Benchmark for EuPt2 (Fd-3m)

Net moment
- experiment: 2.33 μB/atom (by magnetisation measurements, on a single crystal)
- calculated, mBEEF: 2.356 μB/atom
- calculated, PBE: 2.3 μB/atom
- calculated, r2SCAN: 2.343 μB/atom
- calculated, PBEsol: 2.273 μB/atom
- calculated, WC: 2.27 μB/atom
- calculated, vdW-DF-cx+U+SOC: 2.354 μB/atom

Curie temperature
- experiment: 105 K
- calculated, r2SCAN+U: 159 K

Lattice constant a
- experiment: 7.641 Å (diffraction)
- experiment: 7.731 Å (powder X-ray diffraction)
- calculated, PBEsol: 7.66 Å